Calculated properties

When Ti2Nb2CuGe in F222 is calculated with r²SCAN, the E_form is -0.30 eV atom⁻¹.
We ran HSE06 on β-Si3N4 in P6_3/m and found that its E_form is -1.19 eV atom⁻¹. As measured, it has a formation enthalpy of -828 kJ/mol (powder, 298.15 K, fluorine combustion calorimetry).
When Li2SrAl4 in R-3m is calculated with r²SCAN, the E_form is -0.20 eV atom⁻¹.
We ran r²SCAN on Pd4HgIn3 in Im-3m and found that its E_form is -0.48 eV atom⁻¹.
We ran r²SCAN on HfTiOs2 in P4/mmm and found that its E_form is -0.76 eV atom⁻¹.
We ran r²SCAN on Li2Sm2CuAs3 in P6_3mc and found that its E_form is -1.18 eV atom⁻¹.
When KLiHfSe3 in Cmcm is calculated with r²SCAN, the E_form is -1.55 eV atom⁻¹.
We ran r²SCAN on NiCuBe3Zn in R3m and found that its E_form is -0.15 eV atom⁻¹.
When Lu2WMoN6 in Pc is calculated with r²SCAN+rVV10, the E_form is -1.17 eV atom⁻¹.
When ZnAl2S4 in I-4 is calculated with PBEsol, the E_form is -1.01 eV atom⁻¹.
We ran r²SCAN on TiNbRu2 in P4/mmm and found that its E_form is -0.53 eV atom⁻¹.
We ran HSE06 on Li2CdSnTe4 in I-42m and found that its E_form is -0.68 eV atom⁻¹.
When PbThI6 in R3 is calculated with rev-vdW-DF2, the E_form is -0.99 eV atom⁻¹.
We ran r²SCAN on BaSr2Au in R-3m and found that its E_form is -0.40 eV atom⁻¹.
When SrTeS2 in P-42_1m is calculated with r²SCAN+rVV10, the E_form is -1.19 eV atom⁻¹.
We ran r²SCAN+D4 on Al2CF2 in P-3m1 and found that its E_form is -1.90 eV atom⁻¹.
We ran r²SCAN on K2AlHF4 in P4/mmm and found that its E_form is -2.87 eV atom⁻¹.
When Zn2Pt3O8 in P4_332 is calculated with r²SCAN, the E_form is -0.87 eV atom⁻¹.
When C14 YMg2 in P6_3/mmc is calculated with r²SCAN, the E_form is -0.11 eV atom⁻¹. Measurements on YMg2 (P63/mmc) find a formation enthalpy of -36.01 kJ/mol (calorimetry).
We ran r²SCAN on Na2CaRhSi in P4/nmm and found that its E_form is -0.52 eV atom⁻¹.
We ran r²SCAN on BaMg2P2 in I4/mmm and found that its E_form is -1.10 eV atom⁻¹.
When Th2Co2Sn in Immm is calculated with r²SCAN, the E_form is -0.32 eV atom⁻¹.
When SrRh3B2 in P6/mmm is calculated with PBEsol, the E_form is -0.57 eV atom⁻¹.
When beta-CdUO4 is calculated with r²SCAN+D4, the E_form is -2.69 eV atom⁻¹.